Calculated properties

Al6TeSe2S3 in P3m1 / DFT-LDA / average volume per atom: 23.2 Å^3/atom
C6H18Br2N2Pd in No. 12 / rVV10 / average volume per atom: 10.2 Å^3/atom
ordered Rb0.4Na0.6Br in No. 12, [001] axis strained uniaxially by +0.5% / r2SCAN meta-GGA / average volume per atom: 32.6 Å^3/atom
Nb3Ta2Ti2 in No. 166 / PET-OMat-S (machine-learned potential) / average volume per atom: 17.9 Å^3/atom
Bi2Ge3Te6 in No. 160, under 0.5 GPa / r²SCAN+rVV10 / average volume per atom: 30.1 Å^3/atom; vs lab value: Bi2Ge3Te6 (R3m) at ambient pressure: volume = 28.37 Å³/atom (diffraction)
Ni6Ti7 in No. 166, (0001) biaxial strain, ε = +1.5% / MEAM (force field) / average volume per atom: 14.0 Å^3/atom
Sn5Si3Ge2 in Cm / PET-OMat-S (machine-learned potential) / average volume per atom: 28.6 Å^3/atom
PbSb2O6-type nickel antimonate, under 4.5 GPa / DFT (PBEsol) / average volume per atom: 11.0 Å^3/atom